DFT results

| Formula | Symmetry | Case | Method | Remark | Result | lab value |
|---|---|---|---|---|---|---|
| MoNb7 | No. 123 | - | PBEsol | - | mean density of states in a window of roughly ±0.2 eV centred on E_F 1.298 states/eV per atom | - |
| NbTiO4 | No. 119 | uniaxial strain ∥ [001]: +1% | HSE06 | - | magnetic moment per atom 0.15 Bohr magnetons per atom | - |
| Nb2WC3 | No. 8 | - | r²SCAN | - | atomic volume 11.2 Å³ per atom | - |
| NiZrSi | No. 186 | - | AM05 | - | mean density of states in a window of roughly ±0.2 eV centred on E_F 0.261 states/eV per atom | - |
| CaNiSi2 | R-3m | - | PBEsol | - | mean density of states in a window of roughly ±0.2 eV centred on E_F 0.299 states/eV per atom; mean carrier speed at the Fermi energy 6.859 10⁵ m/s; modulus of rigidity (Hill average) 52.62 GPa; Young's modulus (Voigt–Reuss–Hill average) 132.3 GPa; C11 217.6 GPa; C12 80.99 GPa | - |
| TaInSe4 | No. 13 | - | r²SCAN | - | minimum first-shell distance around In 2.671 Å; longest center-to-vertex distance in the In coordination polyhedron 2.844 Å | - |
| PbSrSe2 | No. 166 | - | PBEsol | - | hole effective mass m_h* harmonically averaged over directions 0.319 mₑ; modulus of rigidity (Hill average) 27.73 GPa; Young's modulus (Voigt–Reuss–Hill average) 70.07 GPa; C11 83.02 GPa; C12 25.14 GPa | - |
| Ca3SeC3 | No. 65 | uniaxial strain ∥ [010]: +1.5% | PBEsol | - | strain energy per atom 2.187 meV/atom; uniaxial normal stress (compression negative) 2.323 GPa | - |
| GaNbF6 | No. 148 | - | r²SCAN | doubtful | hole effective mass m_h* harmonically averaged over directions 1.047 mₑ | - |
| GeAsSe | No. 52 | +3% (001) biaxial strain | r²SCAN+D3(BJ) | - | atomic volume 26.4 Å³ per atom | unstrained GeAsSe (Pnna): volume 24.94 Å³/atom (diffraction) |
| Ni2YSi2 | No. 139 | +2% biaxial (110) strain at constant perpendicular cell length | r²SCAN+SOC | - | mean density of states in a window of roughly ±0.2 eV centred on E_F 0.616 states/eV per atom; strain energy per atom 11.71 meV/atom; mean biaxial stress (tension positive) 6.015 GPa | - |
| CrCo2 | P63/mmc | - | SG4 | - | atomic volume 10.3 Å³ per atom | - |